formula	symmetry	case	method	remark	result	experiment
YGeTaO₆	P312	-3% biaxial strain in the (0001) plane	mBJ	-	median photon energy hν for optical transitions 10.93 eV	-
FeGaSn	Pmmm	-	MACE-MPA-0 (machine-learned potential)	not the ground state	atomic volume 17.7 A^3/atom	-
36H-SiC	P3m1	-2.25% biaxial strain in the (0001) plane, other dimensions held	DFT (PBEsol)	-	effective mass of electrons 0.53 mₑ	unstrained SiC (phase not stated): electron mass = 0.6 m_e (mean value)
RhSbS	Pmn2₁	-	revTPSS	-	atomic volume 19.0 A^3/atom	-
Pd₄In₃Sn₂	C2/m	-	PET-OMat-S (machine-learned potential)	-	atomic volume 20.9 A^3/atom	-
Ga₃B₄N₆As	R3m	on the lattice of Al3B4N6As	r2SCAN meta-GGA	-	density of states within about 0.4 eV of the Fermi energy 0.038 states/eV per atom	-
CsGeSbBr6	P312	-	DFT (PBEsol)	-	arithmetic mean of the Voigt and Reuss shear moduli 3.71 GPa; modulus of elasticity (Hill average) 10.09 GPa; elastic tensor component C11 20.40 GPa; elastic tensor component C12 12.47 GPa; elastic tensor component C13 9.24 GPa	-
Ti₂Ni₇	C2/m	-	SevenNet-l3i5 (machine-learned potential)	-	arithmetic mean of the Voigt and Reuss shear moduli 73.76 GPa; modulus of elasticity (Hill average) 196.9 GPa; Voigt-Reuss-Hill Poisson ratio ν_VRH 0.334; polycrystalline longitudinal sound velocity 6.106 km s⁻¹; polycrystalline transverse sound velocity 3.045 km s⁻¹; Debye temperature from elastic wave velocities 447.4 K	-
MgBe₃Ge₄P₈	C2	-2.25% biaxial strain in the (001) plane, other dimensions held	DFT (PBEsol)	doubtful	effective mass of electrons 0.34 mₑ	-
Pb₂ZrSnO₆	Pm	+1.5% biaxial strain in the (001) plane	r2SCAN meta-GGA	-	lattice parameter a 4.232 angstrom; unit cell dimension b 4.187 angstrom; c-axis lattice parameter 8.206 angstrom; ρ_calc 8.228 g/cm^3; average nearest-neighbor distance ⟨dNN⟩ 2.108 angstrom; minimum first-shell distance around O 1.998 angstrom	-
Cl	Cmce	-	G0W0+BSE	-	binding energy of the lowest zero-momentum exciton 3.401 eV; energy of the lowest optically active exciton 5.980 eV; index of refraction n at a wavelength of 589 nm accounting for electron-hole attraction 1.603	-
Fe₂B	I4/mcm	-2.4% biaxial strain in the (001) plane	r2SCAN+rVV10	-	density of states within about 0.2 eV of the Fermi energy 0.429 states/eV per atom; spin polarization P close to the Fermi level -34.53 %; maximum local spin moment 2.390 μB	unstrained Fe2B (tetragonal CuAl2-type, I4/mcm): ordered moment = 1.9 μB (for Fe)
Sr₃Ga₂As₄	C2/c	+0.8% biaxial strain in the (100) plane	PET-OMAD-S+D3(BJ) (machine-learned potential)	-	strain energy Es 1.012 meV/atom; mean in-plane stress (negative in compression) 0.792 GPa	-
HfZr3GeO10	R3m	-	r2SCAN meta-GGA	doubtful	effective mass of electrons 4.06 mₑ	-
PdAgSn₆	P1̄	-	PET-OMat-S (machine-learned potential)	-	bulk modulus B 55 GPa	-
Ne	Im3̄m	at 2 GPa	optB86b-vdW	-	atomic volume 15.2 A^3/atom	-